Calculated properties

Calculations on Li3AgSc8Ni4 [I4/mmm] with r2SCAN yield a density of 4.107 g/cm³, a mean NN distance of 2.789 angstrom, a lattice parameter a of 6.382 angstrom, a length of lattice vector c of 14.36 angstrom and an average distance from the Ag site to its 14 nearest neighbors of 3.176 angstrom. With optB88-vdW, we obtain for Al2SSe2 [Cc] a calculated Eg of 2.46 eV. With r²SCAN+D3(BJ), we obtain for C2H6O6 [P2_1/c] a calculated lowest direct bandgap of 4.161 eV. With PBEsol, we obtain for MgScAu4Zn2 [R3m] (ordered, space group R3m, 75% unlike pairs) a volume per atom of 16.7 Å^3/atom. With r2SCAN, we obtain for Ag2InGaO4 [P-3m1] a CBM effective mass of 0.32 m₀. Calculations on Al4CO4 [Cmc2_1] (under uniaxial strain of +1% in the [100] direction) with v2-sregTM yield an optical transition energy (median) of 9.073 eV. Calculations on NiCu [Pm-3m] with MS-B86bl yield a volume per atom of 10.9 Å^3/atom. With HSE06, we obtain for WCu3 [Fm-3m] a mean density of states in a window of roughly ±0.2 eV centred on EF of 0.438 states/eV per atom and an avg. Fermi velocity vF of 4.926 10⁵ m/s. Calculations on Bi4Sb2Se3 [P-3m1] with r²SCAN+D3(BJ) yield a calculated lowest direct bandgap of 0.674 eV. With PBEsol, we obtain for AgFeO2 [P6_3/mmc] (parallel spins) a volume per atom of 10.8 Å^3/atom. When AgFeO2 (R-3m) is measured, the volume is 12.39 Å³/atom (diffraction). With r²SCAN+D3(BJ), we obtain for Ag2HgSiS2Se2 [Fmm2] (remark: doubtful) a mean electronic dielectric constant ε∞ of 7.844 and a zero-frequency electronic refractive index (directional average) of 2.801. With EAM (force field), we obtain for PtCu6 [Fmmm] (remark: without LO-TO splitting) an ω_max(Γ) of 242 cm^-1.